First-principles data

Crystal & Space group & System & Functional & Remark & Result & measured \\
\hline
MgAg$_{2}$Cu & I4/mmm, #139 & - & EAM (force field) & - & lowest ω$_{opt}$(Γ) (< 0 if imaginary) 109.6 cm^-1 & - \\
AgFeSe$_{2}$ & I$\bar{4}$2d, #122 & at the lattice parameters of AgFeS$_{2}$ & HISS & - & lowest ω$_{opt}$(Γ) (< 0 if imaginary) -34.64 cm^-1 & - \\
Nb$_{4}$Rh$_{4}$Sn$_{3}$Sb & P$\bar{4}$3m, #215 & - & optB88-vdW & - & cell volume per atom 20 Å^3/atom & - \\
Cs2RuClBr5 & I4mm & - & vdW-DF2 & - & cell volume per atom 34 Å^3/atom & - \\
TiRhAg2 & I4/mmm & at 1.5 GPa & HSE06 & - & cell volume per atom 15 Å^3/atom & - \\
Hf2Si3Ge5 & R3m & - & r2SCAN & - & cell volume per atom 24 Å^3/atom & - \\
MgCdZnSe$_{2}$S & P1, #1 & - & HSE06 & - & theoretical E$_{g}$ 2.6 eV & - \\
MgYAlSn$_{2}$ & P3m1, #156 & - & HSE03 & - & theoretical E$_{g}$ 0.0 eV & - \\
ZrZnSb$_{2}$ & Amm2, #38 & at the lattice parameters of ZrAlSb$_{2}$ & r2SCAN & - & mean nearest-neighbour distance 2.809 angstrom; mean distance between the zinc site and the 7 closest atoms 2.868 angstrom & - \\
TaSe2H & R3m & - & rVV10 & - & m$_{h}$* (harmonic average over directions) 1.275 mₑ; polycrystalline shear modulus in the Voigt-Reuss-Hill approximation 30.10 GPa; VRH Young's modulus 75.84 GPa; elastic stiffness constant C$_{11}$ 185.2 GPa; elastic stiffness constant C$_{12}$ 55.84 GPa & - \\
SrRh$_{2}$B$_{2}$ & Fddd, #70 & - & r2SCAN & - & density ρ 6.938 g/cm3; mean nearest-neighbour distance 2.297 angstrom; lattice parameter along the a axis 6.032 angstrom; b-axis length 9.398 angstrom; c 10.64 angstrom; mean distance between the strontium site and the 18 closest atoms 3.221 angstrom & a = 10.672 Å (on the paper's own axes) \\
HfPt$_{4}$S$_{10}$ & C2/m, #12 & - & rMS-RPBEl & doubtful: it includes the strain energy of another functional's geometry & formation energy per atom -0.5 eV atom⁻¹ & - \\
TaVB$_{4}$ & Immm, #71 & - & PBEsol & - & lowest ω$_{opt}$(Γ) (< 0 if imaginary) 187.7 cm^-1; λ 0.497; conduction-electron mean free path at 300 K 6.373 nm & - \\
YPb$_{2}$ & Cmcm, #63 & under biaxial strain of +0.75% in the (100) plane & PET-MAD-S 1.6 (machine-learned potential) & - & lowest ω$_{opt}$(Γ) (< 0 if imaginary) 29.51 cm^-1 & - \\
B1 InN & - & uniaxial strain ∥ [111]: +1% & HISS & - & theoretical minimum direct band gap 2.912 eV; energy difference ΔE with respect to the unstrained lattice 1.404 meV/atom; stress along the uniaxial loading direction (positive for tension) 3.685 GPa & unstrained InN (wurtzite, P63mc): band gap = 0.69 eV (0 K) \\
ordered Pd$_{2}$In$_{0.5}$Ga$_{0.5}$Al$_{2}$ & C2/m, #12 & - & MACE-MPA-0 (machine-learned potential) & - & lowest ω$_{opt}$(Γ) (< 0 if imaginary) 46.78 cm^-1 & - \\